[HSE03] Co2CrGaO6 (R3), under biaxial strain of +0.8% in the (0001) plane: calculated band-gap energy = 2.52 eV
[DFT (r2SCAN)] Zn2PbTe4 (I-42m), in the unit cell of Zn2GeTe4: calculated band-gap energy = 0.00 eV
[DFT-PBEsol] TiNiGe (P-62m), at a pressure of 20 GPa: calculated band-gap energy = 0.00 eV
[N12-SX] AgNCO (Cmcm), at 2 GPa: calculated band-gap energy = 2.71 eV; vs lab value: AgNCO (Cmcm) at ambient pressure: optical gap 4.0 eV (optical)
[r2SCANh] paraelectric lithium tantalate: calculated band-gap energy = 4.59 eV; vs lab value: LiTaO3 (R3c): band gap 4.7 eV
[PBEsol+D3] RbLaS2 (R-3m): calculated band-gap energy = 2.40 eV; vs lab value: RbLaS2 (R-3m): optical gap 3.84 eV (at room temperature, from photoluminescence excitation spectra, on an Eu-doped single crystal)
[hybrid DFT (HSE06)] pyrite-type GeN2 (Pa-3): calculated band-gap energy = 4.02 eV
[DFT-PBEsol] Mo3CrAl2C2 (P3m1), +4.5% shear strain between [1-100] and [11-20]: calculated band-gap energy = 0.00 eV
[OFR2] Ni2Co3RuSi4 (Fmm2): calculated band-gap energy = 0.00 eV
[hybrid DFT (HSE06)] ScPtCo2 (P4/mmm), 90° spin spiral: calculated band-gap energy = 0.00 eV
[r2SCAN+D4] C6H2B2Cl2O4 (P-1): calculated band-gap energy = 3.71 eV
[PBEsol+D3] In7N3Sb2As2 (P1), at a pressure of 1 GPa: calculated band-gap energy = 0.00 eV
[HSE06+D3] C4H4Cl2HgN2O (P21/c): calculated band-gap energy = 4.07 eV
[revTPSS] VCrB2 (Amm2), under biaxial strain of +1.5% in the (001) plane: calculated band-gap energy = 0.00 eV
[optPBE-vdW] ordered GaSe0.25S0.75 (Cmmm): calculated band-gap energy = 0.00 eV
[HSE06+D3(BJ)] C10H2F4O2S (P-1): calculated band-gap energy = 4.17 eV